DFT results

HSE06+D3 gives orthorhombic InAsS₃ (Cmc2₁) a calculated least direct gap of 2.00 eV, a calculated band gap with spin-orbit coupling of 1.38 eV, a density of 4.58 g/cm³ and an energy above competing phases of 31 meV/atom.

the study of a defect (r2SCAN+rVV10, against HSE06's band edges) predicts that P replacing S in 2H-tungsten disulphide has a defect's formation energy in mid-gap, under the growth that favours it of 0.49 eV.

DFT (r2SCAN) gives triclinic Cd₁₅IrO₈Te₈ (P1) a volume of 23.0 Å³ per atom.

DFT (r2SCAN) predicts that orthorhombic Ti₅Ge₄ (Pnma) has a net magnetic moment of 0.00 μB per atom.

DFT (r2SCAN) gives monoclinic RhSbAs (P2₁/c) an energy of the cheapest swap of two unlike atoms of 0.38 eV.

hybrid DFT (HSE06) gives rhombohedral TlY₃O₆ (R3̄) a net magnetic moment of 0.00 μB per atom.

DFT (r2SCAN) predicts that L10 PdCd has a volume of 16.9 Å³ per atom. As measured, it has a volume of 16.64 Å³/atom (diffraction).

DFT (r2SCAN) predicts that rhombohedral Cu₆Ge (R3̄m) has an adsorption energy of H2O by r2SCAN of -0.35 eV, an adsorption energy of NH3 by r2SCAN of -0.67 eV and an adsorption energy of H2O less that of NH3 by r2SCAN of 0.322 eV.

r2SCAN+rVV10 predicts that δ′-dititanium nitride (no spin) has a volume of 12.5 Å³ per atom. In experiments on Ti2N (I41/amd), the volume is 12.58 Å³/atom (diffraction).

DFT (r2SCAN) gives triclinic Hg₃Cd₈SnS₁₂ (P1) (gap: HSE06, wavelength: 589, thickness: 500) a calculated Kane energy of the transition across the least direct gap of 0.70 eV.

DFT (r2SCAN) predicts that rhombohedral Ba₂Ag₂Te₃ (R3̄m) has a net magnetic moment of 0.00 μB per atom.

DFT (r2SCAN) gives orthorhombic YScZn (Pnma) a density of 4.79 g/cm³, an energy above competing phases of 4 meV/atom, a cohesive energy of 3.49 eV/atom and a states at Fermi level of 0.25 per eV per atom.

r2SCAN+rVV10, against HSE06's band edges gives Al on Te's site in BaTeS3 (Pnma) a defect's donor level, below the conduction-band bottom of 1.83 eV, a defect's acceptor level, above the valence-band top of 0.85 eV and a defect's deepest level, from the nearer band edge of 0.85 eV.

r2SCANh gives Mg18Hg17MnS36 (C2) (remark: the magnetic order is undecided) a largest atomic moment of 4.32 μB and a magnetisation of 0.03 T.

DFT (r2SCAN) predicts that orthorhombic Ba₄CoNbO₈ (Cmmm) has a net magnetic moment of 0.00 μB per atom.

DFT (r2SCAN) gives CsSbSe2 (P21/c) a volume of 36.9 Å³ per atom. In the lab, CsSbSe2 (P21/c) shows a volume of 35.65 Å³/atom (diffraction).

r2SCAN+D4 gives Li4OBr2 (I4/mmm) a shear modulus of 25 GPa and a Young's modulus of 61 GPa.

DFT (r2SCAN) gives Gd2SiO5 (Pnma) (remark: the magnetic order is undecided) a net magnetic moment of 0.44 μB per atom.

DFT (r2SCAN) gives the FeB-type manganese monoboride(110) surface a surface energy of 2.82 J/m².

DFT (r2SCAN) gives the tetragonal Zn₂GeS₄(101) surface (I4̄2m) a surface energy of 0.38 J/m².

evGW0 from r2SCAN gives triclinic NbSe₂Cl₂ (P1̄) a least direct gap by evGW0 of 2.39 eV.

DFT (r2SCAN) gives trigonal HfTiInN (P3̄m1) a net magnetic moment of 0.00 μB per atom.

DFT (r2SCAN) gives rhombohedral Sr₃Ag₂ (R3̄) a density of 4.44 g/cm³, an energy above competing phases of -3 meV/atom, a cohesive energy of 2.46 eV/atom and a states at Fermi level of 0.65 per eV per atom.

r2SCAN+rVV10 gives triclinic PtC₄O₂N₂H₁₀Cl₂ (P1̄) a density of 2.94 g/cm³, an energy above competing phases of 352 meV/atom and a cohesive energy of 4.03 eV/atom.

DFT (r2SCAN) gives a dilute Pd solute in beta-Ta (P42/mnm) a heat of solution of Pd on Ta's site of -0.81 eV, a heat of solution of Pd on Ta's site at saturation of -0.02 eV and a change of volume by one atom of Pd on Ta's site of -5.0 Å³.

DFT (r2SCAN) gives rhombohedral CrB₂ (chromium diboride) (R3̄m) (remark: the magnetic order is undecided) a net magnetic moment of 0.00 μB per atom.

DFT (r2SCAN) gives triclinic Tm₄Zr₃O₁₂ (P1̄) a bulk modulus of 179 GPa.

GW (G0W0 from r2SCAN) predicts that rhombohedral KDyO₂ (R3̄m) (start: r²SCAN) (remark: 4f levels left out) has a calculated band gap of 6.43 eV.

DFT (r2SCAN) predicts that In12RuV3O28 (Imm2) has a density of 6.52 g/cm³, an energy above competing phases of 60 meV/atom and a cohesive energy of 4.82 eV/atom.

DFT (r2SCAN) predicts that the hexagonal Sc₂Co₃Ir(101̄2) surface (P6₃/mmc) has a surface energy of 2.10 J/m².

DFT (r2SCAN) gives orthorhombic Ba₂PdO₃ (Immm) a net magnetic moment of 0.00 μB per atom.

DFT (r2SCAN) predicts that orthorhombic ZrPtGe (Pnma) has a calculated band gap of 0.00 eV.